DFT results

## Ba4Ti2PtO10 (Cmce), neutral Ti vacancy, 34-atom cell
GGA-PBEsol results
calculated widest gap near the Fermi level: 1.890 eV
calculated gap between filled and empty levels: 0.000 eV

## Cu (copper), (001)-oriented surface, 8.9-Å-thick slab
GGA-PBEsol results
density of states within about 0.2 eV of the Fermi level: 0.281 states/eV per atom

## Na4BrF3 (Pm-3m)
PET-MAD-S 1.6 (machine-learned potential) results
shear modulus (Hill average): 20.62 GPa
Young's modulus (Hill average): 51.64 GPa
Poisson's ratio (Hill average): 0.253
longitudinal speed of sound in a polycrystal: 4.690 km/s
transverse speed of sound in a polycrystal: 2.699 km/s
elastic Debye temperature: 348.5 K

## Mo3CrCN3 (P3m1), O_C defect, 1 of 4 replaced
GGA-PBEsol results
substitution energy: -1.41 eV

## ScCu2InO4 (P-3m1)
HSE results
calculated band gap: 2.25 eV

## Na6ZnSn2 (C2/m), (010) surface, 8.1 Å film
GGA-PBE results
remark: doubtful: it includes the strain energy of another functional's geometry
surface energy: 0.44 J/m2

## ErRuNiSi2 (I-4m2)
MACE-MPA-0 (machine-learned potential) results
formation energy: -0.87 eV/atom

## rock-salt lead selenide (Fm-3m)
PET-MAD-S 1.6 (machine-learned potential) results
volume: 29.6 Å³/atom
experiment: volume 28.67 Å³/atom (298 K, diffraction)

## W2S3Se (Pmm2), Re substituting for W (site 3 of 4), 1 in 8
PET-OMat-S (machine-learned potential) results
remark: doubtful: it includes the strain energy of another functional's geometry
substitution energy: 1.24 eV

## TiSnSe4 (P2/m), nanosheet, 2 monolayers
PBE+D3(BJ) results
density of states within about 0.2 eV of the Fermi level: 0.220 states/eV per atom

## Hf2Zr4Ni3Pt3Ge6 (P-4m2)
GGA-PBEsol results
volume: 17.8 Å³/atom

## hcp manganese, (0001)-oriented surface, 12.0-Å-thick slab
MEAM (force field) results
surface energy: 1.35 J/m2

## In4GaAlP6 (P1), Mg substituting for In (site 1 of 4), 1 in 16
vdW-DF2 results
remark: doubtful: it includes the strain energy of another functional's geometry
substitution energy: -0.60 eV

## Co3Ag (Pm-3m)
MACE-MPA-0 (machine-learned potential) results
transverse speed of sound in a polycrystal: 2.801 km/s
elastic Debye temperature: 400.4 K

## ScInO3 (R3c), (11-20)-oriented surface, 5.4-Å-thick slab
MACE-MPA-0 (machine-learned potential) results
surface energy: 1.27 J/m2

## ZrO2 (zirconium dioxide) (Ccce), -3.6% biaxial strain in the (110) plane
RPBE results
calculated widest gap near the Fermi level: 3.748 eV
calculated gap between filled and empty levels: 3.748 eV
experiment: ZrO2 (phase not stated): band gap 5.8 eV (gate oxide)

## MgLiBi (F-43m), (110)-oriented surface, 11.4-Å-thick slab
GGA-PBEsol results
work function: 3.30 eV

## In3AlPAs3 (P3m1), neutral V_In defect (site 1 of 3), 32-atom cell, chemical potentials of the pure elements
PET-OMat-S (machine-learned potential) results
formation energy: 3.04 eV

## GeSi5N8 (I-4), neutral N_i defect, 28-atom supercell
GGA-PBE results
net spin moment of the cell: 1 μB
largest spin moment on one atom: 0.184 μB

## SnS (tin monosulfide) (Pnma)
revTPSS results
remark: doubtful: it includes the strain energy of another functional's geometry
formation energy: -0.54 eV/atom
experiment: formation enthalpy -100 kJ/mol (298 K)

## MgZnO2 (P4/mmm), (110)-oriented surface, 6.4-Å-thick slab
PBE+D4 results
ionization energy: 4.43 eV

## cuprite-type silver(I) oxide, (111)-oriented surface, 10.9-Å-thick slab
PBE+D4 results
remark: doubtful: it includes the strain energy of another functional's geometry
surface energy: 0.72 J/m2

## SnGeF4 (P21), nanosheet, thickness 1 layer
rVV10 results
cleavage energy: 0.46 J/m2

## orthorhombic TiNiSi, (100)-oriented surface, 6.2-Å-thick slab
PET-OMat-S (machine-learned potential) results
surface energy: 2.46 J/m2

## HfPtS4 (C2/m), nanosheet, thickness 1 layer
r2SCAN+D3(BJ) results
cleavage energy: 0.35 J/m2

## Ti3Nb3Al2C4 (P3m1)
GGA-PBEsol results
formation energy: -0.75 eV/atom

## Cs2ZrPAs (Immm), (100)-oriented surface, 5.2-Å-thick slab
GGA-PBE results
surface energy: 0.18 J/m2

## Al2Ga2MgZnO8 (Imm2)
MACE-MPA-0 (machine-learned potential) results
formation energy: -2.53 eV/atom

## MgAgSb (magnesium silver antimonide) (I-4m2), Se_Sb defect, +1.2% (001) epitaxial strain, dopant fraction 1/8
PET-OMat-S (machine-learned potential) results
remark: doubtful
substitution energy: -0.19 eV

## PdNiGeSi (Pmn21)
LDA results
lattice constant a: 3.361 Å
lattice constant b: 5.517 Å
lattice constant c: 5.853 Å
density: 8.134 g/cm³
mean distance to the nearest neighbour: 2.355 Å
shortest distance between two atoms: 2.322 Å

## PdPtSTe (Pmm2), Sb_Te defect, dopant: Sb, 25%
AM05 results
density of states within about 0.4 eV of the Fermi level: 0.349 states/eV per atom

## Cd3Zn3TeS2Se3 (P31m), neutral Te_Cd defect, 36-atom supercell
PBE0 results
remark: doubtful
calculated widest gap near the Fermi level: 1.716 eV